DFT results

lanthanum hexaboride(111) surface [Pm-3m], d_slab = 7.2 Å by RPBE+D3 → calculated bandgap 0.00 eV
ordered In0.5AlGa0.5O3 [R3] by SCAN → calculated bandgap 3.84 eV
wurtzite ZnO [P63mc], (10-10) surface, 11.2 Å film by HSE06@PBE → calculated bandgap 2.55 eV [measured: bulk ZnO (P63mc): band gap 3.37 eV (powder, 10 K, photoluminescence)]
MgY2NiCu [Cmmm] by DFT-PBE → calculated bandgap 0.00 eV